DFT results

| compound | space group | case | functional | average volume per atom [Å3/atom] | experiment |
|---|---|---|---|---|---|
| Cs2TiCl6 | Fm-3m | - | PET-MAD-S 1.6 (machine-learned potential) | 30.4 | volume 29.64 Å³/atom (diffraction) |
| AuCuSc2O4 | No. 187 | under 9 GPa | PET-OMat-S+D3(BJ) (machine-learned potential) | 12.5 | - |
| Co2HfSi2 | No. 139 | +0.8% (001) biaxial strain | DFT (PBEsol) | 13.2 | - |
| WC-type MoC | - | under 6 GPa | RPBE | 10.3 | - |
| Zr3Si3N8 | No. 146 | - | DFT (PBEsol) | 11.7 | - |
| AlBN2 | No. 156 | -4.5% (0001) biaxial strain | PET-MAD-S 1.6 (machine-learned potential) | 7.5 | - |
| TiNbN2 | No. 141 | - | DFT (LDA) | 9.7 | - |
| Co3PtSi8 | No. 47 | - | GFN1-xTB (tight binding) | 14.6 | - |
| CsAuAgCl3 | Ama2 | - | DFT (PBE) | 34.9 | - |
| NaMnAs | P4/nmm | -1.2% biaxial strain in the (110) plane | DFT (LDA) | 17.9 | unstrained NaMnAs (P4/nmm): volume 20.87 Å³/atom (diffraction) |
| CdHgZnTe3 | P3m1 | -1.2% biaxial strain in the (0001) plane | PET-MAD-S 1.6 (machine-learned potential) | 32.5 | - |
| Mo3ReS8 | No. 25 | uniaxial strain ∥ [010]: +1% | PBE+D3(BJ) | 17.3 | - |
| CsCu2Cl3 | Cmcm | +3% biaxial strain in the (001) plane | SevenNet-l3i5 (machine-learned potential) | 28.4 | unstrained CsCu2Cl3 (Cmcm): volume 26.32 Å³/atom (diffraction) |
| LiGaO2 | No. 33 | +0.5% (010) biaxial strain | PET-OMat-S (machine-learned potential) | 11.2 | unstrained LiGaO2 (Pna21): volume 10.75 Å³/atom (diffraction) |
| Sr2LaTaP4 | No. 12 | - | MACE-MPA-0 (machine-learned potential) | 24.7 | - |
| La2YLuO6 | Pm | -1% uniaxial strain along [001] | MACE-MPA-0+D3(BJ) (machine-learned potential) | 14.7 | - |